First-principles data

PtSnTe₃S (space group P3m1); rev-vdW-DF2 (remark: without LO-TO splitting); ω_max(Γ) 217 cm^-1
In3AlAs2Sb2 (space group P3m1), at 2 GPa; HISS+SOC; V/N 28.7 Å³/atom
In₅B₂PSb₆ (space group R3m); DFT-r2SCAN; calculated bandgap 0.00 eV
Ga₃AlN₂As₂ (space group Fmm2); DFT-PBEsol; V/N 16.2 Å³/atom
Zn5STe4 (space group R3m), +2.25% shear strain between [11-20] and [0001]; DFT-r2SCAN; energy relative to the unstrained structure 0.968 meV atom⁻¹; shear stress σ_s 0.516 GPa
Cs₂ThAu₂Se₄ (space group C2/m); PET-MAD-S 1.6 (machine-learned potential); bulk modulus B 21 GPa
NaAg₃ZrSe₄ (space group P4̄3m), (111) plane strained biaxially by +2%, remaining dimensions unchanged; PET-OMAD-S (machine-learned potential); energy relative to the unstrained structure 4.605 meV atom⁻¹; average in-plane stress (tensile positive) 1.308 GPa
Ti₄TaCu₃ (space group P4/mmm); MACE-MPA-0 (machine-learned potential); Voigt–Reuss–Hill shear modulus 27.16 GPa; Young's modulus (Voigt–Reuss–Hill average) 75.93 GPa; C11 151.8 GPa; C12 95.06 GPa; C13 118.9 GPa; C33 151.1 GPa
Cs5AuO2S (space group P4/mmm); DFT (LDA); formation energy per atom -1.18 eV per atom
hcp Pd (space group P63/mmc); DFT-PBEsol; ρ(300 K) 14.0 micro-ohm cm; vs experiment: Pd (Fm-3m): resistivity 10.8 μΩ cm (bulk value)
Eu₂Ag₆AlGa₃ (space group P6̄m2); DFT-PBEsol; electronic density of states near the Fermi level (within about 0.4 eV) 1.443 states/eV per atom; spin polarisation in the vicinity of the Fermi level 69.48 %; largest single-site spin moment (m_max) 6.843 Bohr magnetons
TlAg₂InCl₆ (space group R3̄); DFT-HSE06; calculated bandgap 3.77 eV
ZnHf4InC2 (space group P-6m2); r²SCAN+D3(BJ)-ATM; V/N 16.8 Å³/atom
TiZn2Si (space group P4/mmm); DFT-HSE06; bulk modulus B 124 GPa
CsGaS₂-mC16; r²SCAN+SOC; V/N 31.6 Å³/atom; vs experiment: volume 30.83 Å³/atom (diffraction)
Ca3MgN (space group Pm-3m); HSE12+SOC; electronic density of states near the Fermi level (within about 0.2 eV) 0.400 states/eV per atom